- 2H-GaSb: DFT-r2SCAN density 5.52 g/cm³, energy above competing phases 12 meV/atom, cohesive energy 2.92 eV/atom [measured: GaSb (F-43m): cohesive energy = 139 kcal/mol (four-coordinate structure); GaSb (zincblende, F-43m): density = 5.614 g/cm³]
- 1T'-TaTe2 (C2/m): r²SCAN+rVV10 plasma frequency along a 1.44 eV, plasma frequency along b 3.42 eV, plasma frequency along c 1.46 eV, highest plasma frequency of any direction 3.42 eV
- Nb3AlO6 (P6_322, No. 182): DFT-r2SCAN static dielectric constant 13.3
- CrPbO4 (I4_1/a, No. 88): DFT-r2SCAN volume 14.0 Å³ per atom [measured: CrPbO4 (P21/c): volume = 14.62 Å³/atom (diffraction)]
- ScRh(BO3)2 (R-3), temperature: 300, grain: 1000: DFT-r2SCAN lattice thermal conductivity in its best direction at 300 K by the Boltzmann equation in r2SCAN 29.08 W/(m K), mean lattice thermal conductivity with one isotope of each element at 300 K by the Boltzmann equation in r2SCAN 26.27 W/(m K), share of the heat-carrying phonons' scattering that is by four-phonon collisions at 300 K by the Boltzmann equation in r2SCAN 2.8 %, free path beyond which half of the heat is carried at 300 K by the Boltzmann equation in r2SCAN 71.5 nm, lattice thermal conductivity along a at 300 K by the Boltzmann equation in r2SCAN 29.08 W/(m K), lattice thermal conductivity along b at 300 K by the Boltzmann equation in r2SCAN 29.08 W/(m K)
- BiLa2NaTeSe (P-3m1, No. 164), (0001) surface: r²SCAN+rVV10 surface energy 0.44 J/m²
- ZnHg11S12 (P1, No. 1): DFT-r2SCAN shear modulus 11 GPa, Young's modulus 27 GPa
- CdMg3Po4 (P-3m1, No. 164): DFT-HSE06 calculated least direct gap 0.57 eV
- LiNiAsO4 (P4122): r²SCAN+U largest atomic moment 1.70 μB, magnetisation 0.00 T, lead of parallel spins over the best other order -4 meV per magnetic atom
- Cu2MgHfO4 (C2/m), temperature: 300: DFT-HSE06 lattice thermal conductivity along c at 300 K by the Boltzmann equation in HSE06 7.05 W/(m K)
- calcite-type AlBO3: the Bethe-Salpeter equation for an X-ray absorption spectrum (on r²SCAN's bands) cross-section at the first peak of the O K edge by the Bethe-Salpeter equation 0.98 Mb
- GeSe (P2_1/m, No. 11), carriers: electrons: HSE06 with spin-orbit coupling where it matters, over all directions mean electron effective mass 0.15 electron masses
- BiSrLi (Pnma, No. 62), temperature: 600, bands: hse06, carriers: electrons, doping: 19: AMSET without the carriers' screening of phonons (r²SCAN's bands fitted to HSE06's, with spin-orbit coupling) mobility of electrons at 600 K by AMSET 24 cm²/(V s), mobility of electrons at 600 K by AMSET along the second-best axis 14 cm²/(V s), share of polar phonons in the pure crystal's scattering of electrons at 600 K 96 %, rate at which polar phonons scatter electrons in the pure crystal at 600 K 154.6 per ps, mobility with 10¹⁹ electrons per cm³ at 600 K by AMSET 23 cm²/(V s), conductivity with 10¹⁹ electrons per cm³ at 600 K by AMSET 36 S/cm
- PtMn3 (P6_3/mmc, No. 194), (20-21) surface: DFT-r2SCAN surface energy 1.61 J/m²
- Mg2Cd2InAsSe4 (R3m), (11-20) surface: DFT-r2SCAN ionization potential 5.72 eV
- PdHo2BaO5 (Pnma, No. 62): DFT-r2SCAN bulk modulus 125 GPa